Simulation summary

formula & symmetry & system & functional & work function Φ [eV] & lab value \\
\hline
PdSb$_{2}$ & Pa$\bar{3}$, #205 & (001) surface plane, d$_{slab}$ = 12.9 Å & rev-vdW-DF2 & 4.65 & - \\
MoTa$_{6}$ & C2/m, #12 & (001) surface plane, d$_{slab}$ = 21.7 Å & r2SCAN & 3.77 & - \\
MnFeAl2 & P4/mmm & (110) surface, 6.1 Å film & PBEsol & 4.82 & - \\
NbSe$_{2}$ & P6$_{3}$/mmc, #194 & atomically thin sheet, 1-layer slab & PBE+D3(BJ) & 5.50 & NbSe2 (P63/mmc): work function = 5.9 eV \\
ZnPd$_{2}$Ti & P4/mmm, #123 & (110) surface plane, d$_{slab}$ = 9.1 Å & PBEsol & 4.43 & - \\
TaNbC2 & R-3m & (10-10) surface, 3.6 Å film & PBEsol & 3.76 & - \\
Al$_{5}$Mg & - & film, in (010) orientation,, thickness ≈ 7 Å, indexed as {110} in the underlying cubic cell & PBE+D4 & 3.90 & - \\
MoReS2Te2 & Imm2 & (110) surface, 15.0 Å film & PBEsol & 4.75 & - \\